How well do first-principles methods describe C14H24F4N4Ti (P-1)?

Volume: calculated: r2SCAN+rVV10 8.28 Å³/atom | expt.: 8.88 Å³/atom (203 K, diffraction)